First-principles data

W3Ge2Si4 (Fmm2)
functional: GGA-PBE
density of states N(E) averaged over approximately E_F ± 0.2 eV: 0.117 states/eV per atom

ZrNbTi2Si4 (Pmmm)
functional: BLYP
density of states N(E) averaged over approximately E_F ± 0.2 eV: 0.573 states/eV per atom

NbWSe4, sheet
functional: GGA-PBEsol
density of states N(E) averaged over approximately E_F ± 0.2 eV: 0.588 states/eV per atom
average in-plane Young's modulus Y_2D: 98.08 N/m

Co7GeSi (P3m1)
functional: WC
density of states N(E) averaged over approximately E_F ± 0.2 eV: 1.165 states/eV per atom
spin polarization near E_F: -60.08 %
largest single-site spin moment (m_max): 1.569 μB

fcc cobalt metal
functional: GGA-PBE
density of states N(E) averaged over approximately E_F ± 0.2 eV: 1.125 states/eV per atom
⟨v_F⟩: 3.795 10⁵ m/s
spin polarization near E_F: -73.66 %
largest single-site spin moment (m_max): 1.670 μB
experiment: Co (cubic close-packed (fcc), nanocrystalline, Fm-3m): ordered moment 1.8 μB (film, 21.6 nm, for Co, 300 K, SQUID magnetometry)

Sn (Imma), -4.5% biaxial strain in the (001) plane
functional: r2SCAN meta-GGA
density of states N(E) averaged over approximately E_F ± 0.2 eV: 0.400 states/eV per atom
⟨v_F⟩: 13.27 10⁵ m/s
average in-plane normal stress (+ tensile, − compressive): -5.520 GPa

NiPdGe2 (Pmn21)
functional: GGA-PBEsol
density of states N(E) averaged over approximately E_F ± 0.2 eV: 0.273 states/eV per atom

ZrV4N5 (R-3m)
functional: AM05
density of states N(E) averaged over approximately E_F ± 0.2 eV: 0.685 states/eV per atom